Q: What does r2SCAN+D3 give for orthorhombic TbMnO₃ (remark: 4f levels left out)?
A: The theoretical Eg is 0.89 eV.
In the lab, TbMnO3 (Pnma) shows a smallest direct gap of 1.7 eV (single crystal, 295 K, ellipsometry).

Task: estimate the an optimally tuned hybrid with spin-orbit coupling result for orthorhombic CsSnI₃ (Pnma, #62) (on the r2SCAN+rVV10 structure) (remark: it relaxed far from the starting structure).
Answer: theoretical Eg 1.14 eV

Task: estimate the CAM-B3LYP result for LiBa4Ga5Se12 (P-421c) (on the r2SCAN+rVV10 structure).
Answer: theoretical Eg 5.56 eV

Q: What does HLE17 give for orthorhombic V₂O₅ (Pmmn, #59) (on the r2SCAN+rVV10 structure)?
A: The theoretical Eg is 1.81 eV.
Measurements on it find an optical gap of 2.47 eV (orthorhombic alpha-V2O5, powder, UV-Vis absorption).

Task: estimate the G0W0 from r2SCAN+U with spin-orbit coupling result for spinel CdFe₂O₄ (on the r2SCAN+U structure).
Answer: theoretical Eg 3.61 eV
In the lab, CdFe2O4 (Fd-3m) shows a band gap of 2.3 eV.

Task: estimate the HLE17 result for orthorhombic HgCl₂ (Pnma, #62) (on the r2SCAN+rVV10 structure).
Answer: theoretical Eg 3.40 eV
Measurements on it find a band gap of 4.4 eV.

Task: estimate the HSE06, corrected for spin-orbit coupling result for UO (Fm-3m).
Answer: theoretical Eg 0.00 eV

Q: What does HSE06, corrected for spin-orbit coupling give for mullite-type BiMn₂O₅?
A: The theoretical Eg is 2.86 eV.
As measured, BiMn2O5 (Pbam) has a band gap of 1.2 eV (approximate value).